Computed values

When K2SeI4 in I4/mmm (+3.38% shear strain between [001] and [110]) is calculated with HSE06 hybrid DFT, the calculated energy gap is 2.17 eV.
When CaHfIrAl in No. 216 is calculated with B3PW91, the calculated energy gap is 2.06 eV.
When InAl₃N₄ in No. 38 (-1.6% uniaxial strain along [100]) is calculated with r2SCAN+D4, the calculated energy gap is 2.38 eV.
When wolframite-type nickel molybdate in No. 13 (-1% biaxial strain in the (010) plane) is calculated with HSE06 hybrid DFT (remark: not the ground state), the calculated energy gap is 3.10 eV. As measured, unstrained NiMoO4 (P2/c) has a band gap of 1.7 eV (polycrystal, 295 K, optical reflectance edge).
We ran WC on wurtzite indium nitride (+3% uniaxial strain along [1-100], other dimensions held) and found that its calculated energy gap is 0.00 eV. As measured, unstrained InN (P63mc) has a band gap of 0.7 eV (approximate).
When calcium ruthenium trioxide (CaRuO₃) in No. 63 is calculated with HSE06 hybrid DFT (remark: doubtful: a missing or small moment may come from starting with too little spin, or none), the calculated energy gap is 0.00 eV. In the lab, CaRuO3 (Pnma) shows a band gap of 0 eV (a metal, no gap).
We ran HSE06 hybrid DFT on LuScCu₂O₂Te₂ in No. 99 (on the lattice of LuScCu2O2Se2) and found that its calculated energy gap is 1.58 eV.
When lanthanum tantalate (LaTaO₄) in No. 36 (+1% uniaxial strain along [010]) is calculated with AM05, the calculated energy gap is 3.35 eV.
We ran HSEsol on zinc sulfide (ZnS) in No. 156 (+1% biaxial strain in the (11-20) plane) and found that its calculated energy gap is 3.15 eV. Experiment gives unstrained ZnS (phase not stated) a band gap of 3.6 eV (bulk).
When zirconium monoarsenide (ZrAs) in No. 160 is calculated with HSEsol, the calculated energy gap is 0.00 eV. As measured, ZrAs (P63/mmc) has a band gap of 0 eV (metallic, no gap).
We ran HSE06 hybrid DFT on Ag2GaBSSe3 in P1 and found that its calculated energy gap is 2.17 eV.
We ran HSE06 hybrid DFT on β-beryllium oxide (at 5 GPa) and found that its calculated energy gap is 9.28 eV. Measurements on BeO (wurtzite, P63mc) at ambient pressure find a band gap of 10.6 eV.
When Ca₄AsSbO in No. 107 (-0.8% biaxial strain in the (100) plane) is calculated with HSE12s, the calculated energy gap is 1.76 eV.
When VPdSi in No. 186 (on the lattice of VCoSi) is calculated with HSE06 hybrid DFT, the calculated energy gap is 0.00 eV.
When V₄AuAlC₂ in No. 187 is calculated with MS2, the calculated energy gap is 0.00 eV.
When ScRh₂In in No. 225 is calculated with r2SCAN+SOC, the calculated energy gap is 0.00 eV.
When TaPd₂ in No. 71 (-0.75% uniaxial strain along [001]) is calculated with HISS (remark: doubtful: it relaxed to a cell whose proportions differ from the given one's by over 8%), the calculated energy gap is 0.00 eV.
We ran r2SCAN meta-GGA on Ru₂CoAl₄ in No. 166 (+1% uniaxial strain along [11-20]) and found that its calculated energy gap is 0.00 eV.
We ran TPSSh on magnesium boron nitride (Mg₃BN₃) in No. 123 (-2% biaxial strain in the (001) plane) and found that its calculated energy gap is 1.11 eV.
When tetragonal strontium hafnate in No. 140 (+1% biaxial strain in the (001) plane) is calculated with HSE06 hybrid DFT, the calculated energy gap is 5.66 eV. As measured, unstrained SrHfO3 (cubic perovskite, Pm-3m) has a band gap of 6.1 eV.
We ran vdW-DF-C09 on Cd₂HgSe₂S in No. 8 and found that its calculated energy gap is 0.33 eV.
When delafossite CuAlO2 in R-3m (+1.6% uniaxial strain along [11-20]) is calculated with GGA-PBEsol, the calculated energy gap is 1.93 eV.
When AgS₂ in No. 9 is calculated with PBEsol+D3(BJ), the calculated energy gap is 1.38 eV.
When Al₂Sn₂Se₃S in No. 42 (-4.5% uniaxial strain along [010]) is calculated with HSE06 hybrid DFT, the calculated energy gap is 0.00 eV.